{"formula": "orthorhombic SiO2", "sg": "Pna21", "xc": "PBEsol", "volume per atom [A^3/atom]": 13.3, "experiment": "SiO2 (P3221): volume 12.58 Å³/atom (298 K, diffraction)"}
{"formula": "monoclinic ordered In0.5Ga0.5AlO3", "sg": "Cm", "case": "+1.5% isotropic strain within the (100) plane", "xc": "SevenNet-l3i5 (machine-learned potential)", "volume per atom [A^3/atom]": 11.3}
{"formula": "monoclinic CrPd3Co2O6", "sg": "C2/m", "case": "+0.75% isotropic strain within the (001) plane", "xc": "PBEsol", "volume per atom [A^3/atom]": 10.4}
{"formula": "cubic YGa3N4", "sg": "Pm-3m", "xc": "PBE", "volume per atom [A^3/atom]": 11.4}
{"formula": "rhombohedral TlInSSe", "sg": "R3m", "xc": "AM05", "volume per atom [A^3/atom]": 25.2}
{"formula": "orthorhombic ZrS2", "sg": "Pca21", "case": "under 7.5 GPa", "xc": "PBEsol", "volume per atom [A^3/atom]": 18.0}
{"formula": "HfZr", "sg": "P-6m2", "xc": "PET-OMAD-S (machine-learned potential)", "volume per atom [A^3/atom]": 22.1}
{"formula": "tetragonal ordered Sc0.5In0.5N", "sg": "P4/mmm", "case": "under 3 GPa", "xc": "PBE", "volume per atom [A^3/atom]": 12.1}
{"formula": "LaScTa2S8", "sg": "Cm", "xc": "PBE", "volume per atom [A^3/atom]": 24.6}
{"formula": "orthorhombic GaB2N2P", "sg": "Amm2", "xc": "rVV10", "volume per atom [A^3/atom]": 13.5}
{"formula": "trigonal ordered W0.25Mo0.75Se0.25Te1.75", "sg": "P3m1", "case": "uniaxial strain ∥ [11-20]: +3%", "xc": "rev-vdW-DF2", "volume per atom [A^3/atom]": 25.1}
{"formula": "rhombohedral B6N5P", "sg": "R32", "case": "under 1 GPa", "xc": "GFN1-xTB (tight binding)", "volume per atom [A^3/atom]": 9.8}